[MACE-MPA-0 (machine-learned potential)] Ca3SiO (Imma): atomic volume = 21.5 Å³/atom [observed: Ca3SiO (Pnma): volume = 20.98 Å³/atom (diffraction)]
[GGA-PBEsol] Ruddlesden-Popper Sr2ZrO4 (I4/mmm), -0.8% uniaxial strain along [001]: harmonic mean of the directional hole effective masses = 1.490 m₀, strain energy = 0.675 meV per atom, uniaxial stress (+ tensile, − compressive) = -1.680 GPa
[PBE+D3(BJ)] Zn4S3Te (Cm), at 8 GPa: atomic volume = 19.6 Å³/atom
[PET-OMAD-S (machine-learned potential)] Nb3TaN4 (Pmm2), ε_biax = -1% in the (001) plane: strain energy = 3.647 meV per atom, avg. in-plane stress (+ = tension) = -5.638 GPa
[r2SCAN meta-GGA] B2NP (P-6m2) (remark: doubtful: it includes the strain energy of another functional's geometry): E_form = 0.13 eV atom⁻¹
[PBE+U] MoCo2Sr3O9 (P6_3/mmc): atomic volume = 12.0 Å³/atom
[GGA-PBEsol] hcp Zn (P63/mmc), +2% uniaxial strain along [0001] (remark: doubtful): Fermi velocity averaged over the Fermi surface = 14.90 10⁵ m/s, strain energy = 1.631 meV per atom
[PBE+SOC] GaIn5PAs5 (Cm) (remark: doubtful: it includes the strain energy of another functional's geometry): E_form = -0.23 eV atom⁻¹